* SrTbF₅ [No. 14]: DFT (r2SCAN) formation enthalpy -4.40 eV atom⁻¹
* orthorhombic Sr₂Si [No. 62]: hybrid DFT (HSE06) formation enthalpy -0.40 eV atom⁻¹ [lab value: formation enthalpy -119.1 kJ/mol (powder, 298 K, Knudsen effusion mass spectrometry and weight loss)]
* Al₇W₁₂TcO₄₈ [No. 1]: DFT (r2SCAN) formation enthalpy -2.51 eV atom⁻¹
* Fe2V4O13 [P21/c]: r²SCAN+U formation enthalpy -2.17 eV atom⁻¹
* CdAl₂Sb₂Te [No. 156]: r²SCAN+rVV10 formation enthalpy -0.32 eV atom⁻¹
* Er₆CoTe₂ [No. 38]: DFT-PBEsol formation enthalpy -0.70 eV atom⁻¹
* SmPd₂Ga [No. 62]: DFT (r2SCAN) formation enthalpy -0.91 eV atom⁻¹
* PtBe₄Al [No. 216]: DFT (r2SCAN) formation enthalpy -0.47 eV atom⁻¹
* La3BiO7 [Cmcm]: r²SCAN+rVV10 formation enthalpy -2.98 eV atom⁻¹
* SrLa2Ta2N6 [I4/mmm]: DFT (r2SCAN) formation enthalpy -1.53 eV atom⁻¹
* Cu₃Mo₂O₉ [No. 2]: DFT (r2SCAN) formation enthalpy -1.52 eV atom⁻¹
* CeHoSi [No. 139]: r²SCAN+rVV10 formation enthalpy -0.67 eV atom⁻¹